Calculated properties

According to r²SCAN+rVV10, Cs₈Rb₃O₄ (P3̄m1, trigonal) has a formation energy of -0.9 eV per atom.

At the G₀W₀@r²SCAN level, BeAl2O4 (Pnma) (start: r²SCAN, carriers: holes) shows a hole mass by G0W0, in the lightest direction of 0.78 mₑ, a hole mass by G0W0, in the heaviest direction of 3.52 mₑ, an assured density-of-states mass of the holes by G0W0 of 2.15 mₑ, a complexity factor of the holes by G0W0 of 1.6 and an assured complexity factor of the holes by G0W0 of 1.6.

According to r²SCAN, CrB-type VB (Cmcm) has a formation energy of -0.9 eV per atom. In the lab, it shows a formation enthalpy of -33.1 kcal/mol, or -0.718 eV/atom (298 K).

At the GGA-PBEsol level, W2Tc5Ge2 (I4/mmm) shows a logarithmic mean energy of the phonons that couple of 16.3 meV, a London penetration depth without defects of 56 nm, a coherence length without defects of 44 nm, a spread of the superconducting gap over the Fermi surface of 66 % and a product of λ and the phonons' mean square energy of 294 meV².

According to r²SCAN+rVV10, SiP₄SeCl₂ (P2₁/c, monoclinic) has a formation energy of -0.5 eV per atom.

At the r²SCAN+rVV10 level, HgGa₂Te₂ (P6̄m2, hexagonal) shows a magnetic moment of 0.0 μB per atom.

According to r²SCAN, Ra₂HgSn (Amm2, orthorhombic) has a volume of 42 Å³ per atom.

According to r²SCAN+rVV10, Y₆Bi₅Te₇ (C222, orthorhombic) has a magnetic moment of 0.0 μB per atom.

According to r²SCAN, Y₃MgO (Pm3̄m, cubic) has a density of 4.51 g/cm³, an energy above competing phases of 28 meV/atom, a cohesive energy of 4.69 eV/atom and a states at Fermi level of 0.45 per eV per atom.

At the r²SCAN level, RbNaMgBr₂Cl₂ (Pmc2₁, orthorhombic) shows a volume of 27 Å³ per atom.

According to GGA-PBEsol, Cu2ZnAl (P3m1) has a formation energy of -0.1 eV per atom.

According to HSE, Zr3SnO8 (P1) has a calculated least direct gap of 5.19 eV, a density of 6.12 g/cm³ and an energy above competing phases of 36 meV/atom.

According to DFT-LDA, LaRh₂Be₃ (P6/mmm, hexagonal) has a shear modulus of 50 GPa and a Young's modulus of 134 GPa.

At the r²SCAN+rVV10 level, NaPtSeS (C2/m, monoclinic) shows a volume of 19 Å³ per atom.

At the Boltzmann equation in PET-MAD, on a structure that the potential relaxed and DFT didn't level, Sc₂OSe₂ (P3̄, trigonal) (temperature: 300) shows a mean lattice thermal conductivity at 300 K by the Boltzmann equation in a learned potential of 2.34 W/(m K), a lattice thermal conductivity in its best direction at 300 K by the Boltzmann equation in a learned potential of 2.49 W/(m K), a lattice thermal conductivity in its worst direction at 300 K by the Boltzmann equation in a learned potential of 2.06 W/(m K), a ratio of the best direction's lattice thermal conductivity to the worst's at 300 K by the Boltzmann equation in a learned potential of 1.21, a mean lattice thermal conductivity with one isotope of each element at 300 K by the Boltzmann equation in a learned potential of 2.36 W/(m K) and a mean width of the phonons, as a share of their frequency, at 300 K by the Boltzmann equation in a learned potential of 2.28 %.

According to r²SCAN+U, corundum-type Ga₂O₃ has a volume of 10 Å³ per atom. In the lab, Ga2O3 (C2/m) shows a volume of 10.44 Å³/atom (273 K, diffraction).